K5Eu2Si4O13F (P21/m): theory against experiment

Volume. Measurements give 15.13 Å³/atom (293 K, diffraction). Calculations give 15.25 Å³/atom with r2SCAN.